formula	symmetry	theory	result	observed
AgMnCrCl6	P-31c	r2SCAN+U	magnetisation 0.46 T	-
NiAl (nickel monoaluminide)	R-3	r2SCAN	volume 11.9 Å³/atom	NiAl (Pm-3m): volume 11.96 Å³/atom (diffraction)
Al2 Fe3 V1	Cmmm	r2SCAN	field gradient Vzz (V) -1.17 ×10²¹ V/m²; field gradient's asymmetry (V) 0.15; quadrupole coupling size (V) 1.48 MHz; highest NQR line (V) 0.316 MHz	-
Mg2Mn3O7	P-1	r2SCAN+U	electron effective mass 1.40 m_e	-
Br6 Na1 V2	C2/m	r2SCAN+U+rVV10	field gradient Vzz (Na) -0.19 ×10²¹ V/m²; field gradient's asymmetry (Na) 0.03; quadrupole coupling size (Na) 0.472 MHz; highest NQR line (Na) 0.236 MHz; field gradient Vzz (V) 3.22 ×10²¹ V/m²; field gradient's asymmetry (V) 0.82	-
Li2 Mg2 O6 Te1	C2/m	r2SCAN	electron effective mass 0.60 m_e	-
K2Se2 (potassium diselenide)	P-62m	r2SCAN+SOC	r2SCAN gap with the coupling 0.92 eV	-
F8 Fr3 Pa1	I4/mmm	r2SCAN	mean Bader charge (Fr) 0.95 e; mean Bader charge (Pa) 3.28 e; mean Bader charge (F) -0.77 e	-
As1 Br1 F6 Hg1	P1	r2SCAN+rVV10 shifted to the HSE06 gap	refractive index at long wavelengths 1.76; electronic permittivity 3.10; refractive index at 589 nm 1.83; birefringence at long wavelengths 0.442; birefringence at 589 nm 0.555; Abbe number 14	-
Hf2Cu5Zn5	Pmmm	r2SCAN	unscreened plasma energy of free electrons 4.32 eV; least unscreened plasma energy over polarisations 3.55 eV; lowest plasmon 13.08 eV; plasmonic quality −ε1/ε2 at 633 nm 0.58; sunlight absorbed by an opaque piece 36 %; daylight through a 10 nm film 32 %	-
NaPd2S3	P-3m1	r2SCAN+SOC	valence split off energy 0.093 eV; valence spin splitting 0.00 meV; valence spin splitting coefficient α 0.00 eV Å; conduction spin splitting 0.00 meV; conduction spin splitting coefficient α 0.00 eV Å	-
Ba2 Ca4 Sr5	C2/m	r2SCAN	elastic constant (C11) 27.2 GPa; elastic constant (C12) -0.3 GPa; elastic constant (C13) 7.2 GPa; elastic constant (C22) 27.0 GPa; elastic constant (C23) 7.7 GPa; elastic constant (C33) 20.9 GPa	-
Y2Pt3Al4Ge	P-4m2	r2SCAN	formation energy -1.04 eV/atom	-
TlThCl5	Immm	r2SCAN+SOC	valence spin splitting 0.00 meV; valence spin splitting coefficient α 0.00 eV Å; conduction spin splitting 0.00 meV; conduction spin splitting coefficient α 0.00 eV Å	-
In3PTe3	Pmn21	r2SCAN+rVV10	mean Bader charge (In) 0.85 e; mean Bader charge (P) -0.94 e; mean Bader charge (Te) -0.54 e	-
Zr3V4Fe2	P-1	r2SCAN	volume 16.0 Å³/atom	-
S2 Se2 Tl2 U1	Immm	r2SCAN+rVV10	electron mass (along a) 1.0 m_e; electron mass (along b) 3.3 m_e; electron mass (along c) 3.8 m_e	-
Sc3Pd2In3	P-62m	r2SCAN	nearest neighbours (Sc–Pd) 2.80 Å; nearest neighbours (Pd–In) 2.91 Å	-
O12 Se1 Tl6	R-3	r2SCAN	mean Bader basin volume (Tl) 15.7 Å³; mean Bader basin volume (Se) 6.7 Å³; mean Bader basin volume (O) 12.6 Å³	-
C22H28MnN4O6	P-1	r2SCAN+rVV10	elastic constant (C24) 6.1 GPa; elastic constant (C25) 3.7 GPa; elastic constant (C26) 0.3 GPa; elastic constant (C34) 4.2 GPa; elastic constant (C35) 23.5 GPa; elastic constant (C36) 5.6 GPa	-
Ga1 In4 Rh5	P4/mmm	r2SCAN	resistivity times mean free path along worst axis 17.7 ×10⁻¹⁶ Ω m²	-
Cs3 K1 Mo2 S8	P-3m1	r2SCAN+rVV10	electron effective mass 2.00 m_e	-
Ac1 Ba1 Sb1 Te1	R3m	r2SCAN+SOC	valence split off energy 0.66 eV; valence spin splitting 0.00 meV; conduction spin splitting 7 meV; conduction spin splitting coefficient α 0.35 eV Å	-
Mg1 Pd9 Ta2	I4/mmm	r2SCAN	mean Bader charge (Mg) 1.61 e; mean Bader charge (Ta) 1.62 e; mean Bader charge (Pd) -0.54 e	-